rubidium thulium oxide (RbTmO₂) (R3̄m, No. 166)
functional: DFT-r2SCAN
volume per atom: 16.4 Å³ per atom
measured: volume 16.57 Å³/atom (diffraction)

Hf2SnC MAX phase (P63/mmc)
functional: DFT-r2SCAN
volume per atom: 17.3 Å³ per atom

ordered Cs₀.₅Li₁.₅Pt₃ (P3̄1m, No. 162)
functional: DFT-PBE
volume per atom: 20.2 Å³ per atom

lithium beryllium aluminum oxide (LiBeAlO₃) (P6₃mc, No. 186)
functional: DFT-r2SCAN
volume per atom: 7.6 Å³ per atom

Ba2CuO2Br (R-3m)
functional: DFT-r2SCAN
volume per atom: 26.1 Å³ per atom
measured: volume 25.94 Å³/atom (diffraction)

AlBe₂CN (P6₃/mmc, No. 194)
functional: DFT-r2SCAN
volume per atom: 8.1 Å³ per atom

As₂Cs₃I₉ (P3̄m1, No. 164)
functional: r2SCAN+rVV10
volume per atom: 41.5 Å³ per atom

erbium iridium boride (ErIr₄B₄) (P4₂/nmc, No. 137)
functional: DFT-r2SCAN
volume per atom: 11.8 Å³ per atom